Simulation summary

orthorhombic disilicon dinitride oxide (#36), +3% (001) biaxial strain / PBEsol / volume 12.6 Å³/atom; vs experiment: unstrained Si2N2O (Cmc21): volume 11.81 Å³/atom (diffraction)
cubic lanthanum titanium trioxide / WC / volume 12.0 Å³/atom; vs experiment: volume 12.05 Å³/atom (diffraction)
monoclinic FePdAs2Se2 (#4), P = 5 GPa / PET-OMAD-S (machine-learned potential) / volume 16.1 Å³/atom
rhombohedral BaAl2HfO6 (#155) / MACE-MPA-0 (machine-learned potential) / volume 11.2 Å³/atom